{"compound": "Sc₂YN₃", "space_group": "No. 71", "method": "GGA-PBE", "bulk modulus [GPa]": 181}
{"compound": "sodium aluminum molybdate (NaAlMo₂O₈)", "space_group": "No. 3", "method": "PW91", "remark": "doubtful: it includes the strain energy of another functional's geometry", "formation energy per atom [eV per atom]": -2.19}
{"compound": "tetragonal PTO", "space_group": "No. 99", "method": "GGA-PBE", "cell volume per atom [Å3/atom]": 14.0, "experiment": "volume 12.67 Å³/atom (158 K, diffraction)"}
{"compound": "SnSi₅C₆", "space_group": "No. 156", "method": "PET-OMat-S (machine-learned potential)", "bulk modulus [GPa]": 183}
{"compound": "InCu7O4", "space_group": "C2/m", "system": "-1% uniaxial strain along [001]", "method": "GGA-PBE", "maximum first-shell In–neighbour separation r_max [Å]": 2.532, "average transverse strain [%]": 0.482}
{"compound": "FeAlF₅", "space_group": "No. 71", "system": "ε_[010] = +0.75%, uniaxial", "method": "GGA-PBEsol", "maximum atom-resolved spin moment [μB]": 3.562, "energy difference ΔE with respect to the unstrained lattice [meV atom⁻¹]": 0.158, "σ (uniaxial, tension positive) [GPa]": 1.065}
{"compound": "Mn₂InSb", "space_group": "No. 187", "method": "SevenNet-l3i5 (machine-learned potential)", "Voigt–Reuss–Hill shear modulus [GPa]": 27.26, "Hill Young's modulus E_H [GPa]": 73.41, "C11 [GPa]": 136.9, "C12 [GPa]": 57.02, "C13 [GPa]": 46.29, "C33 [GPa]": 143.4}
{"compound": "Ag₃Cu₂NiSn₂", "space_group": "No. 25", "method": "PET-OMat-S (machine-learned potential)", "cell volume per atom [Å3/atom]": 16.7}